ScSb$_3$Se$_4$Te$_2$ (No. 8); r²SCAN+D3(BJ); mean atomic volume 28.2 Å3/atom
Ag2GeS3 (Cm), Cd substituting for Ag, 1 in 12; DFT (r2SCAN); calculated largest eigenvalue gap in the neighborhood of the Fermi level 0.606 eV; calculated HOMO-LUMO gap 0.000 eV; vs lab value: undoped Ag2GeS3 (Cmc21): band gap = 1.98 eV (optical absorption edge)